* LiH in Fm$\bar{3}$m: PBE volume 8.0 Å³ per atom; vs measured: volume 8.45 Å³/atom (diffraction)
* SnCN$_2$ in R$\bar{3}$m: r2SCAN volume 16.2 Å³ per atom
* orthorhombic SiS$_2$: PBEsol+D3 volume 22.8 Å³ per atom; vs measured: volume 24.65 Å³/atom (diffraction)
* beta-cristobalite SiO$_2$ in I$\bar{4}$2d, -1% [001] uniaxial strain: non-SCC DFTB (tight binding) volume 14.1 Å³ per atom; vs measured: unstrained SiO2 (P3221): volume 12.54 Å³/atom (diffraction)
* GaBP2 in P3m1: PBEsol volume 15.6 Å³ per atom
* CaMg2N2 in P-3m1, -1.6% biaxial strain in the (0001) plane: PBEsol volume 12.7 Å³ per atom
* SrNa in Pm-3m: PBEsol+D3(BJ) volume 41.3 Å³ per atom
* rutile MgF$_2$ in P4$_2$/mnm, under 3 GPa: PBEsol volume 10.6 Å³ per atom; vs measured: MgF2 (P42/mnm) at ambient pressure: volume 10.87 Å³/atom (diffraction)
* ZnSiN$_2$ in R$\bar{3}$m, ε$_{biax}$ = +1% in the (11$\bar{2}$0) plane: PBEsol volume 8.7 Å³ per atom
* Sr$_3$CaS$_4$ in Pm$\bar{3}$m: PBEsol volume 25.6 Å³ per atom
* wurtzite InN, +2.4% [11$\bar{2}$0] uniaxial strain: PET-MAD-S 1.6 (machine-learned potential) volume 15.7 Å³ per atom; vs measured: unstrained InN (P63mc): volume 15.39 Å³/atom (diffraction)
* cubic perovskite CsHgF$_3$, under 5 GPa: PBEsol volume 17.8 Å³ per atom; vs measured: CsHgF3 (Pm-3m) at ambient pressure: volume 19.09 Å³/atom (diffraction)
* Mg$_3$PbS$_4$ in Pm$\bar{3}$m: LAK volume 20.9 Å³ per atom
* NiCu$_2$Al in F$\bar{4}$3m: PBEsol volume 11.6 Å³ per atom
* Nb$_2$CSn MAX phase in P6$_3$/mmc: PBEsol volume 15.6 Å³ per atom
* A15 Mo$_3$Ga: PET-OMat-S (machine-learned potential) volume 15.2 Å³ per atom; vs measured: volume 15.11 Å³/atom (300 K, diffraction)
* MgZnO2 in P4/mmm, +2.4% biaxial strain in the (110) plane: WC volume 9.9 Å³ per atom
* ZrHfN$_2$ in R$\bar{3}$m: PET-OMAD-S (machine-learned potential) volume 11.6 Å³ per atom
* NbIr$_3$ in Pm$\bar{3}$m: PBEsol volume 14.6 Å³ per atom; vs measured: volume 14.72 Å³/atom (diffraction)
* ZrRuPtSi$_2$ in I$\bar{4}$m2: r2SCAN volume 15.6 Å³ per atom
* AlCu$_2$ in I4/mmm: LDA volume 11.9 Å³ per atom
* rhombohedral NaN$_3$, under 2.5 GPa: r2SCAN volume 13.1 Å³ per atom
* Zr$_2$CN in P$\bar{3}$m1: PBEsol volume 12.3 Å³ per atom
* Mg$_3$S$_2$Se in I$\bar{4}$m2: PBEsol volume 23.7 Å³ per atom